Within GFN1-xTB (tight binding), B$_3$InN$_4$ [P$\bar{4}$3m, cubic] (remark: without LO-TO splitting) is found to have an ω$_{max}$(Γ) of 892 cm⁻¹.

Within DFT (PBEsol), Bi3Sb2Te5 [R-3m] is found to have a lattice parameter a of 4.734 angstrom, a c lattice constant of 48.00 angstrom, a ρ of 8.065 g/cm³, an average nearest-neighbor distance ⟨d$_{NN}$⟩ of 3.157 angstrom, a min. Sb–1NN distance of 3.121 angstrom and a distance from Sb to its farthest first-shell neighbor of 3.153 angstrom.

Ge$_4$MoTi$_2$Zr [C2/m, monoclinic] was studied in r2SCAN meta-GGA, where its cell volume per atom equals 18 Å³ per atom.

Within PET-OMat-S (machine-learned potential), ordered CdSe$_{0.5}$Te$_{0.5}$ [P3m1, trigonal] (ε$_{biax}$ = -1.5% in the (0001) plane) is found to have a lowest optical-branch frequency at the BZ center (negative for an imaginary mode) of 30.29 cm⁻¹.

Zr6AlSiC4 [P-6m2] was studied in PET-OMat-S (machine-learned potential), where its heat of formation equals -0.8 eV atom⁻¹.

Within DFT (PBE), Ge$_3$SiSn$_2$ [P3m1, trigonal] is found to have a cell volume per atom of 27 Å³ per atom.

zinc metastannate (ZnSnO$_3$) [R3c, rhombohedral] was studied in DFT (PBE) (remark: doubtful), where its average high-frequency dielectric constant equals 5.042 and its n$_∞$ (orientational average) equals 2.245.

Within RPBE, C$_7$PbSi$_6$ [R3m, rhombohedral] (ε$_{biax}$ = -1% in the (0001) plane) is found to have an electronic DOS in a window of about ±0.4 eV centered on the Fermi energy of 0.036 states/eV per atom.

NbTi3O8 [P2/m] (-1% biaxial strain in the (010) plane) was studied in r2SCAN meta-GGA (remark: doubtful), where its electronic DOS in a window of about ±0.4 eV centered on the Fermi energy equals 0.331 states/eV per atom.

BaCaO6Zr2 [Amm2, no. 38] was studied in SevenNet-0 (machine-learned potential), where its lowest optical-branch frequency at the BZ center (negative for an imaginary mode) equals -90.77 cm⁻¹.

Within DFT (PBE), C$_2$SiZr [P3m1, trigonal] (remark: doubtful) is found to have a c lattice constant of 11.13 angstrom.

Pb$_2$SnTi$_{12}$Tl [P$\bar{6}$m2, hexagonal] was studied in MACE-MPA-0 (machine-learned potential), where its lowest optical-branch frequency at the BZ center (negative for an imaginary mode) equals 59.33 cm⁻¹.

AsBrV [Cmmm, orthorhombic] (under an applied pressure of 3 GPa) was studied in HSE03, where its net magnetization equals 0.1 μB/atom.

Within DFT (PBE), YSi2NbO8 [I-4m2] is found to have a computed direct band gap of 2.713 eV.

CoCu [C2/m, monoclinic] was studied in DFT (PBEsol), where its heat of formation equals 0.1 eV atom⁻¹.

S$_3$Se$_3$SnZn$_5$ [P3m1, trigonal] was studied in DFT (PBE), where its harmonic average of the effective mass of holes over crystal directions equals 0.486 mₑ.

Within MACE-MPA-0 (machine-learned potential), sinoite (disilicon dinitride oxide) is found to have a lowest optical-branch frequency at the BZ center (negative for an imaginary mode) of 164.9 cm⁻¹.

Within EAM (force field), L12-ordered AuFe$_3$ (remark: without LO-TO splitting) is found to have an ω$_{max}$(Γ) of 223 cm⁻¹.

Within revPBE, CSnZr$_2$ MAX phase [P6$_3$/mmc, hexagonal] is found to have a computed electronic band gap of 0.0 eV.

layered LiTiO2 [R-3m] was studied in DFT-LDA, where its electronic DOS in a window of about ±0.2 eV centered on the Fermi energy equals 0.397 states/eV per atom and its mean Fermi velocity ⟨v$_F$⟩ equals 3.858 10⁵ m/s.

Cd$_2$SeTe$_2$Zn [P3m1, trigonal] (ε$_{biax}$ = +0.75% in the (0001) plane) was studied in Stillinger-Weber (force field) (remark: without LO-TO splitting), where its ω$_{max}$(Γ) equals 267 cm⁻¹.

Within rigid-ion Morse (force field), SnTiSi2O8 [I-4m2] is found to have a bulk elastic modulus of 217 GPa.

tin antimonide (SnSb) [P6$_3$/mmc, hexagonal] was studied in DFT (PBEsol), where its computed electronic band gap equals 0.0 eV. Measurements on SnSb (phase not stated) find a band gap of 0 eV (a metal, no gap).

Within PBE+D3(BJ), ordered In$_{0.75}$Ga$_{0.25}$Se [P3m1, trigonal] (ε_[0001] = +0.5%, uniaxial) is found to have a lattice parameter a of 3.960 angstrom, a c lattice constant of 16.68 angstrom, a ρ of 5.351 g/cm³, an average nearest-neighbor distance ⟨d$_{NN}$⟩ of 2.617 angstrom, a min. Ga–1NN distance of 2.539 angstrom and a distance from Ga to its farthest first-shell neighbor of 2.629 angstrom.

Within DFT (PBE), ordered Zr$_{0.5}$Ti$_{0.5}$Si [Pmmm, orthorhombic] (under an applied pressure of 6 GPa) is found to have an electronic DOS in a window of about ±0.2 eV centered on the Fermi energy of 0.512 states/eV per atom and a mean Fermi velocity ⟨v$_F$⟩ of 4.892 10⁵ m/s.

N$_8$Si$_3$Zr$_3$ [Imm2, orthorhombic] (in the unit cell of Ge$_3$Si$_3$N$_8$) was studied in HSE06@PBE, where its computed electronic band gap equals 1.8 eV.

Within HSE06@PBE, BaCaYSbO6 [F-43m] is found to have a computed direct band gap of 5.162 eV.

MgO$_3$Zn$_2$ [Cc, monoclinic] (ε_[001] = -1.5%, uniaxial) was studied in DFT (PBEsol), where its computed electronic band gap equals 1.5 eV. In the lab, MgO3Zn2 (alloy, P63mc) shows a band gap of 3.99 eV (film, optical transmission).

Within DFT (PBE), ordered Sr$_{0.5}$Ca$_{0.5}$O [R$\bar{3}$m, rhombohedral] (under an applied pressure of 4 GPa) is found to have a G$_H$ of 67.83 GPa, a modulus of elasticity (Hill average) of 169.0 GPa, an elastic modulus C$_{11}$ of 195.7 GPa, an elastic modulus C$_{12}$ of 65.60 GPa and an elastic modulus C$_{13}$ of 68.65 GPa.

Ge$_2$Sc$_2$Te$_5$ [P$\bar{3}$m1, trigonal] (ε$_{biax}$ = -1.2% in the (0001) plane) was studied in DFT-LDA, where its cell volume per atom equals 27 Å³ per atom.

CoPdSi$_4$ [P4/mmm, tetragonal] was studied in PET-OMat-S (machine-learned potential) (remark: without LO-TO splitting), where its ω$_{max}$(Γ) equals 365 cm⁻¹.

Al$_2$Ta [Cmmm, orthorhombic] was studied in DFT-LDA, where its cell volume per atom equals 16 Å³ per atom.